First-principles data

1. NiPd [#187]: PBE+D2 total magnetic moment per atom 0.53 Bohr magnetons per atom
2. LaScFe<sub>4</sub> [#216]: DFT (PBEsol) cell volume per atom 14.9 Å³/atom
3. L10 FePt, at 10 GPa: WC total magnetic moment per atom 1.59 Bohr magnetons per atom [experiment: FePt (P4/mmm) at ambient pressure: net moment 1.7 μB/atom]
4. Be<sub>3</sub>ZnO<sub>4</sub> [#38], +3.6% shear deformation between [001] and [010]: PET-OMAD-S+D3(BJ) (machine-learned potential) elastic strain energy 1.422 meV/atom, τ 1.635 GPa
5. CaSrZrSnO<sub>6</sub> [#216]: r2SCAN+rVV10 formation energy -3.02 eV atom⁻¹
6. H<sub>4</sub>PF [#186]: DFT (PBE) mass per unit volume 0.915 g/cm3, mean nearest-neighbour (NN) spacing 1.497 angstrom, length of lattice vector a 5.190 angstrom, unit-cell parameter c 8.402 angstrom, mean bond length between the P site and its 4 nearest neighbours 1.454 angstrom
7. NiAg<sub>3</sub> [#221]: PET-OMat-S (machine-learned potential) cell volume per atom 16.0 Å³/atom
8. La<sub>2</sub>MnSiO<sub>6</sub> [#123]: DFT (PBEsol) cell volume per atom 11.0 Å³/atom
9. body-centered cubic W: DFT (PBE) electronic density of states near the Fermi level (within about 0.2 eV) 0.448 states/eV per atom, mean Fermi velocity ⟨v<sub>F</sub>⟩ 8.329 10⁵ m/s
10. RuNiSi4 [R-3m]: MACE-MPA-0 (machine-learned potential) formation energy -0.34 eV atom⁻¹
11. ordered CdSe<sub>0.5</sub>Te<sub>0.5</sub> [#115]: DFT-LDA formation energy -0.43 eV atom⁻¹
12. spinel Lu<sub>2</sub>CdSe<sub>4</sub>: DFT (PBEsol) electron band mass 0.14 m_e
13. ordered W<sub>0.25</sub>Mo<sub>0.75</sub>SSe [#156]: PBE+D3(BJ) cell volume per atom 18.5 Å³/atom
14. ordered RuGe<sub>0.25</sub>Si<sub>0.75</sub> [#146]: SevenNet-0 (machine-learned potential) G<sub>VRH</sub> 37.04 GPa, aggregate Young's modulus Y (VRH) 87.61 GPa, c<sub>11</sub> 99.60 GPa, c<sub>12</sub> 21.00 GPa, c<sub>13</sub> 12.81 GPa, c<sub>33</sub> 122.2 GPa
15. ordered Hf<sub>0.25</sub>Zr<sub>0.25</sub>Ti<sub>0.5</sub>O<sub>2</sub> [#3], [010] axis strained uniaxially by +1%: DFT (PBEsol) electron band mass 2.03 m_e
16. FeSi-type RhSn, [110] axis strained uniaxially by +1%: rSCAN (remark: doubtful) electronic density of states near the Fermi level (within about 0.2 eV) 0.232 states/eV per atom